Computed values

At the a learned potential, quasi-harmonic to first order, on a structure that the potential relaxed and DFT didn't level, Pd5TlP3 [Cmcm] shows a mean linear thermal expansion at 300 K by a learned potential of 13.7 10⁻⁶/K, a mean Grüneisen parameter at 300 K by a learned potential of 2.20, a thermal pressure coefficient at 300 K by a learned potential of 5.10 MPa/K, a thermal expansion along a at 300 K by a learned potential of 1.8 10⁻⁶/K, a thermal expansion along b at 300 K by a learned potential of 17.9 10⁻⁶/K and a thermal expansion along c at 300 K by a learned potential of 21.3 10⁻⁶/K. According to r2SCAN meta-GGA, SnPb2Br6 [C2/m, #12] has an electronic permittivity of 5.48. At the r²SCAN+rVV10 level, AlLi3F6 [R-3m, #166] shows a volume of 11.9 Å³/atom. According to the Bethe-Salpeter equation (on r²SCAN's bands, from G0W0's gap), RbAsF7B [P1, #1] (gap: G0W0) has a calculated photon energy of the first bright exciton (counted from G0W0's gap) of 7.97 eV. According to r2SCAN meta-GGA, Pd2HoGe2 [P4/nmm, #129] has a volume of 18.1 Å³/atom. In experiments on Pd2HoGe2 (I4/mmm), the volume is 17.78 Å³/atom (diffraction). According to r2SCAN meta-GGA, Tm2S3 [Pnma, #62] (remark: 4f moments left out) has a net magnetic moment of 0.00 μB/atom. At the r²SCAN, of the electrons alone, at long wavelengths level, VSbO5 [Cmcm] shows a refractive index of 1.882 and a birefringence of 0.111. At the r²SCAN+D4 level, Zr3Te4S2 [P3m1, #156] shows a volume of 28.7 Å³/atom. According to r2SCAN meta-GGA, PaLuO4 [P4/mmm, #123] has a calculated band gap of 2.55 eV. According to PBEsol, harmonic, AlZnIr2 [P4/mmm, #123] has a mean force constant of Zn by PBEsol of 165 N/m. At the r2SCAN meta-GGA level, CrP2 [C2/m, #12] shows a formation energy of -0.35 eV/atom. According to r2SCAN meta-GGA, Ti4Tl2O9 [C2/m, #12] has a formation energy of -2.83 eV/atom. According to r2SCAN meta-GGA, BaBr2Cl4 [C2/m, #12] has a net magnetic moment of 0.00 μB/atom. According to r2SCAN meta-GGA, Pb3MgLi2 [P4/mmm, #123] has a density of 7.80 g/cm³, an energy above competing phases of 19 meV/atom, a cohesive energy of 2.46 eV/atom and a states at Fermi level of 0.35 per eV per atom. According to r²SCAN+rVV10, averaged at 300 K, AlCdSbSe [Pmn21, #31] has a mean hole mass of 0.31 mₑ. At the Boltzmann equation in PET-MAD, on a structure that the potential relaxed and DFT didn't level, TiCu4Se4 [P-43m, #215] (temperature: 300) shows a mean lattice thermal conductivity at 300 K by the Boltzmann equation in a learned potential of 3.08 W/(m K), a lattice thermal conductivity in its best direction at 300 K by the Boltzmann equation in a learned potential of 3.08 W/(m K), a lattice thermal conductivity in its worst direction at 300 K by the Boltzmann equation in a learned potential of 3.08 W/(m K), a ratio of the best direction's lattice thermal conductivity to the worst's at 300 K by the Boltzmann equation in a learned potential of 1.00, a mean lattice thermal conductivity with one isotope of each element at 300 K by the Boltzmann equation in a learned potential of 3.09 W/(m K) and a mean width of the phonons, as a share of their frequency, at 300 K by the Boltzmann equation in a learned potential of 4.4 %. At the r2SCAN meta-GGA level, In5Ti3 [Cmmm, #65] shows a volume of 20.4 Å³/atom. According to r2SCAN meta-GGA, VAs2 [C2/m, #12] has a volume of 16.0 Å³/atom. At the r²SCANh level, Li2TcCl6 [P-31m] shows a net magnetic moment of 0.00 μB/atom. At the r2SCAN meta-GGA level, Ru2YbSi2 [I4/mmm, #139] shows a net magnetic moment of 0.00 μB/atom. At the HSE06 hybrid DFT level, Cu2SrO2 [I41/amd, #141] shows a volume of 14.8 Å³/atom. According to PBEsol, at 300 K with vibrations, InNi2Tb [Fm-3m, #225] has a volume at 300 K with vibrations by PBEsol of 16.74 Å³ per atom. At the r²SCAN+D4 level, NbBr5 [C2/m, #12] shows a formation energy of -1.02 eV/atom. As measured, NbBr5 (monoclinic) has a formation enthalpy of -556 kJ/mol (298 K). At the r2SCAN meta-GGA level, KP2N3F2 [Pnc2, #30] shows a volume of 13.2 Å³/atom.